Calculated properties

Crystal	Symmetry	Method	Volume [Å³/atom]	expt.
VSbS2	C2/c	r²SCAN	21	-
C14H18N2O5Zn	C2/c	r2SCAN+rVV10	8	-
MnF4	P42/mnm	r2SCAN+U+rVV10	12	-
InGaMoO6	P42nm	r²SCAN	11	-
Cu4GeS4	P21/c	r²SCAN	17	-
FeVO3	P21/c	r2SCAN+U	11	-
Pd3AgAu4	I4/mmm	r²SCAN	16	-
K2BaHg2Se4	C2/m	r2SCAN+rVV10	31	-
Y2CuGe2	C2/m	r²SCAN	20	-
Ti3Nb2Rh	Cmmm	r²SCAN	16	-
K3Pa3PuTe8	R-3m	r2SCAN+rVV10	38	-
HgIn3F3	P21/m	r2SCAN+rVV10	21	-
Ni3Te4	R-3m	r2SCAN+rVV10	21	-
CsIrP	P4/nmm	r2SCAN+rVV10	31	-
LaCrAl11	C2/m	r²SCAN	17	-
Cs3GaBi2	Ibam	r2SCAN+rVV10	46	-
CH4O2N2	P212121	r2SCAN+rVV10	8	volume 8.18 Å³/atom (100 K, diffraction)
Sc2MgZrN	P4/mmm	r²SCAN	18	-
Ba2CuWO6	I4/mmm	r²SCAN	13	Ba2CuWO6 (I4/m): volume 13.37 Å³/atom (diffraction)
SrBiIn2O6	R3	r²SCAN	14	-
Sr6PbO8	Fm-3m	r²SCAN	18	-
Ba5Ga6	Cmmm	r²SCAN	34	-
ZrTaCo	Fmmm	r²SCAN	17	-
Cu2Zn5	C2/c	r²SCAN	13	-
Sr5PdAg2	Pbam	r²SCAN	35	-
Ag3Zn	P63/mmc	r²SCAN	16	-
Ti3Ag	Pm-3n	r²SCAN	17	Ti3Ag (P4/mmm): volume 17.31 Å³/atom (diffraction)
Tl2AcSbTe4	P2/m	r2SCAN+rVV10	37	-
RuAuAl2	P4/mmm	r²SCAN	14	-
Sc4Ni2PtAu	R-3m	r²SCAN	17	-
Ag3PuCl6	R-3	r2SCAN+U	26	-
TlTeS3	C2/m	r2SCAN+rVV10	26	-